When a (001) slab of Nb2 Ti3 (I4/mmm) (21.8 Å thick layer) is calculated with HSE06, the work function is 3.35 eV.
We ran B1WC on Ni replacing W in strontium tungstate (C2/c) (1/4 substitution) and found that its theoretical widest gap near the Fermi level is 2.217 eV, its theoretical gap between filled and empty levels is 1.610 eV, its net spin moment of the cell is 4 μB and its largest spin moment on one atom is 1.278 μB.
When the (001) surface of TlCl (Fm-3m) (15.8 Å film) is calculated with TASK, the ionization energy is 5.81 eV.
When Cu replacing Ru in La3 Ru1 (Pnma) (1/8 substitution) is calculated with r2SCAN, the lattice constant a is 7.301 Å, the lattice constant b is 10.06 Å, the lattice constant c is 6.792 Å, the mean distance from the doped site to its 6 nearest neighbours is 3.043 Å and the change in volume per atom is 0.016 %.
When Ca3 In1 Pt8 (R3m) is calculated with PBEsol, the density of states within about 0.4 eV of the Fermi level is 0.473 states/eV per atom.
When a (010) slab of ordered Cs0.5K0.5C (Pnma) (14.6 Å thick layer) is calculated with HISS, the ionization energy is 4.56 eV.
When a neutral Se-site vacancy (site 1 of 2) in La1 Mn4 Se8 (R-3m) (supercell of 26 atoms) is calculated with HSE06, the net spin moment of the cell is 32 μB and the largest spin moment on one atom is 4.027 μB.
We ran SCAN on Nb4N5 (I4/m) and found that its density of states within about 0.4 eV of the Fermi level is 0.225 states/eV per atom.
When Cl substituting for O (3-fold site) in Na2BiSbO4 (C2) (1 in 16) is calculated with HSE06, the theoretical widest gap near the Fermi level is 1.982 eV and the theoretical gap between filled and empty levels is 0.000 eV.
When a (100) slab of Al1 Ca1 Ga3 (I4mm) (8.6 Å thick layer) is calculated with r²SCAN+SOC (remark: doubtful), the density of states within about 0.2 eV of the Fermi level is 0.373 states/eV per atom.
When a neutral Ag-site vacancy in Ag2 B1 Ba1 Se4 (I-42m) (32-atom simulation cell, with respect to the elemental phases) is calculated with PBEsol, the formation energy is 0.63 eV.
We ran r2SCAN on Au1 Pd6 Zn2 (Fmmm) and found that its theoretical band gap is 0.00 eV.
We ran SOGGA11 on Pb4O7Br (C2/m) (far pair) (remark: doubtful: it includes the strain energy of another functional's geometry) and found that its interaction energy of the pair (negative for attraction) is -1.965 eV.
We ran r2SCAN on Ba1 Cu1 Ir1 Ni1 (R3m) (remark: doubtful: it includes the strain energy of another functional's geometry) and found that its formation energy is -0.13 eV per atom.
When Te replacing As in As1 B4 P2 Sb1 (P-4m2) (1/8 substitution) is calculated with TM (remark: doubtful: it includes the strain energy of another functional's geometry), the substitution energy is 2.24 eV.
When a (010) slab of Ti4 W1 (P21/m) (4.6 Å thick layer) is calculated with PBEsol, the density of states within about 0.2 eV of the Fermi level is 1.837 states/eV per atom.
We ran r2SCAN on a (100)-oriented film of Al1 Cu5 Zn2 (thickness ≈ 7 Å, indexed as {110} in the underlying tetragonal cell, Ga substituted for the outermost Al) (remark: doubtful) and found that its density of states within about 0.2 eV of the Fermi level is 0.357 states/eV per atom.
We ran PET-MAD-S 1.6+D3(BJ) (machine-learned potential) on Ge replacing Ga (site 2 of 2) in Al3 Ga2 In1 Sb6 (Cm) (1/6 substitution) and found that its substitution energy is 0.76 eV.
When the (101) surface of Fe5Pt4Pd (P4/mmm) (10.6 Å film) is calculated with LDA (remark: doubtful: it includes the strain energy of another functional's geometry), the surface energy is 2.89 J/m².
We ran PBEsol+SOC on Se substituting for Cu in CuSiO3 (Pmma) (1 in 8) (remark: not the ground state) and found that its theoretical widest gap near the Fermi level is 1.801 eV and its theoretical gap between filled and empty levels is 0.108 eV. When undoped CuSiO3 (dehydrated dioptase, R-3) is measured, the band gap is 3.52 eV (powder, 300 K, UV-VIS reflectance).
We ran PET-OMAD-S (machine-learned potential) on Ir1 Sn4 (P4/nbm) and found that its bulk modulus is 79 GPa.
When the (11-20) surface of In3Te (R-3m) (8.2 Å film) is calculated with HSE03+SOC, the theoretical band gap is 0.00 eV.
We ran PBEsol on Fe substituting for Nb in Sr2AlNbO6 (Fm-3m) (1 in 4) and found that its substitution energy is 6.53 eV.
We ran r²SCAN+rVV10 on Ge replacing Al (site 4 of 4) in Al4 As7 Ga4 Sb1 (Cm) (1/8 substitution) (remark: doubtful) and found that its net spin moment of the cell is 0.111 μB and its largest spin moment on one atom is 0.018 μB.
We ran PBEsol on Al1 C4 Cd1 Ge2 Mo8 (Imm2) and found that its theoretical band gap is 0.00 eV.
When a neutral N-site vacancy in ordered Hf0.5Ti0.5N (I41/amd) (32-atom simulation cell, with respect to the elemental phases) is calculated with OFR2 (remark: doubtful: it includes the strain energy of another functional's geometry), the formation energy is 3.53 eV.
When Ca3Ni2Sn4 (C2/m) is calculated with r2SCAN, the lattice constant a is 11.20 Å, the lattice constant b is 4.574 Å, the lattice constant c is 8.668 Å, the density is 5.524 g/cm³, the mean distance to the nearest neighbour is 2.725 Å and the β of the conventional cell is 105.2 °.
When a neutral Ag antisite on the Sn site (site 1 of 2) in Ag1 Ru1 Sn4 (Fmmm) (supercell of 24 atoms) is calculated with revTPSS, the density of states within about 0.4 eV of the Fermi level is 0.450 states/eV per atom.
When a neutral Te vacancy (site 2 of 8) in WTiMo2Te8 (P1) (24-atom cell, from the pure elements) is calculated with rVV10 (remark: doubtful: it relaxed to a cell whose proportions differ from the given one's by over 8%), the formation energy is 1.44 eV.
We ran HSE06 on a (100) slab of As1 Pd3 Se1 (C2/m) (15.3 Å thick layer) and found that its work function is 4.92 eV.
We ran r2SCAN on a neutral Rh-site vacancy (site 1 of 5) in Fe1 Rh14 V1 (P4/mmm) (supercell of 32 atoms) and found that its density of states within about 0.4 eV of the Fermi level is 1.121 states/eV per atom, its spin polarisation near the Fermi level is 3.32 %, its net spin moment of the cell is 8.884 μB and its largest spin moment on one atom is 3.451 μB.
We ran r2SCAN on Te replacing Sb (site 4 of 4) in Al2 Ga5 Sb7 (I-4m2) (1/14 substitution) and found that its lattice constant a is 4.383 Å, its lattice constant c is 42.89 Å, its mean distance from the doped site to its 4 nearest neighbours is 2.746 Å and its change in volume per atom is 1.413 %.